When TaCoSi (Pnma) is calculated with r2SCAN meta-GGA, the total magnetic moment per atom is 0.00 μB/atom. Measurements on Co2MnSi (full-Heusler, Fm-3m) find a band gap of 0 eV (metallic, no gap). When orthorhombic cobalt manganese silicide (Co2MnSi) (Imm2) (double counting: fixed, bands: r2scan, kelvin: 600) is calculated with r²SCAN+DMFT at 600 K with a fixed double counting, paramagnetic, the gap in the paramagnetic DMFT spectral function is 0.0 eV, the local magnetic moment at long times in dynamical mean-field theory is 2.62 μB and the largest unscreened (instantaneous) local moment along one axis within DMFT is 3.02 μB. We ran r2SCAN meta-GGA on the (023) surface of V4GaC2 (Cmcm) and found that its surface energy is 2.47 J/m². We ran HSE06 hybrid DFT on orthorhombic hafnium vanadium oxide (HfV2O6) (Pbcn) and found that its calculated Eg^dir is 2.20 eV, its theoretical density is 6.84 g/cm3 and its energy above the convex hull of competing phases is 30 meV atom⁻¹. When NbNiAs (Pnma) is calculated with r2SCAN meta-GGA, the calculated energy gap is 0.00 eV. When tetragonal Os-Al compound Os2Al3 (I4/mmm) is calculated with r2SCAN meta-GGA, the shear elastic modulus is 131 GPa and the Young's modulus E is 328 GPa. In experiments on SrWO4 (I41/a), the bulk modulus is 63 GPa (scheelite, powder, ADXRD in diamond-anvil cell). We ran the RPA on the bulk modulus (on r²SCAN's orbitals) on scheelite-type SrWO4 and found that its B0 (RPA) is 70.1 GPa. When BaFe2H6 (P-31m) (no spin) is calculated with r2SCAN meta-GGA, the theoretical density is 4.69 g/cm3 and the E_coh is 2.89 eV per atom. When the (111) surface of RuIn3 (P42/mnm) is calculated with r2SCAN meta-GGA, the surface energy is 1.08 J/m². When triclinic manganese germanide (Mn5Ge) (P-1) is calculated with r2SCAN meta-GGA, the enthalpy of formation is -0.05 eV per atom. We ran r²SCAN+rVV10 on the orthorhombic SiI2Br (010) surface (Pnma) and found that its surface energy is 0.10 J/m². When tetragonal silver beryllium tin sulfide (Ag2BeSnS4) (I-4) is calculated with QSGW, the calculated energy gap is 2.72 eV. When monoclinic strontium indium fluoride (SrInF5) (C2/c) is calculated with r2SCAN meta-GGA, the bulk modulus K is 95 GPa. We ran r2SCAN meta-GGA on the (0001) surface of rhombohedral iron chromium oxide (FeCrO3) (R3c) (remark: may be polar) and found that its surface energy is 1.63 J/m². When dolomite-type SrSn(BO3)2 (R-3) is calculated with the RPA on formation and cohesion (on r²SCAN's orbitals) (remark: from white Sn), the compound formation energy from RPA total energies is -2.68 eV per atom. We ran r2SCAN meta-GGA on Ni2In-type Co2Ge and found that its site magnetic moment (max.) is 1.57 μB, its magnetic polarization J is 0.00 T, its modulus of the electron spin polarization P(EF) is 0.00 % and its ferromagnetic stabilization energy relative to the lowest competing magnetic order is -34 meV per magnetic atom. We ran r²SCAN+U on monoclinic Li4Ni3Sn3Sb2O16 (Cm) and found that its site magnetic moment (max.) is 1.68 μB, its magnetic polarization J is 0.00 T and its ferromagnetic stabilization energy relative to the lowest competing magnetic order is -4 meV per magnetic atom. We ran r2SCAN meta-GGA on the cubic Hf-Mo-In compound Hf2MoIn (110) surface (Fm-3m) and found that its workfunction is 4.46 eV. When the (101) surface of KGaTe2 (I-42d) is calculated with r²SCAN+rVV10, the surface energy is 0.34 J/m². We ran r2SCAN meta-GGA on cubic Li-Be-Al compound LiBe4Al (F-43m) and found that its bulk modulus K is 98 GPa. When Y4MgS7 (Cm) is calculated with HSE06 hybrid DFT, the calculated Eg^dir is 2.26 eV. When Pd6Au5Ge (Immm) is calculated with r2SCAN meta-GGA, the bulk modulus K is 161 GPa. When the (0001) surface of SrAl2Sb2O7 (R-3) is calculated with r2SCAN meta-GGA, the surface energy is 0.75 J/m². When orthorhombic LiSi2N3 (Cmc21) is calculated with derived from diffusion Monte Carlo on cohesion (with LDA's fixed nodes) and from the RPA on formation and cohesion (on r²SCAN's orbitals), the RPA underestimation of the cohesive energy is 0.24 eV per atom. In experiments on Fe0.8Ni0.2 (alloy, ε (hcp), P63/mmc), the bulk modulus is 171.8 GPa (high-pressure phase, extrapolated to zero pressure, diamond-anvil XRD). When rhombohedral Fe-Ni compound Fe4Ni (R-3m) is calculated with r2SCAN meta-GGA, the bulk modulus K is 179 GPa. When orthorhombic BeGeN2 (Pna21) is calculated with r2SCAN meta-GGA, the cell volume per atom is 9.2 Å³ per atom. When LiTcO4 (P21/c) is calculated with r²SCAN+rVV10, the enthalpy of formation is -1.80 eV per atom. When Ca6NbO8 (Fm-3m) is calculated with r2SCAN meta-GGA, the shear elastic modulus is 72 GPa and the Young's modulus E is 177 GPa. When hexagonal SrScSi4N7 (P63mc) is calculated with r2SCAN meta-GGA, the total magnetic moment per atom is 0.00 μB/atom. We ran r2SCAN meta-GGA on tetragonal Fe-Ni compound Fe5Ni4 (I4/mmm) and found that its enthalpy of formation is -0.05 eV per atom. When the rock-salt MnN (110) surface is calculated with r2SCAN meta-GGA, the workfunction is 3.86 eV. When trigonal barium zinc oxide (BaZnO2) (P3121) is calculated with r²SCAN+rVV10, the total magnetic moment per atom is 0.00 μB/atom.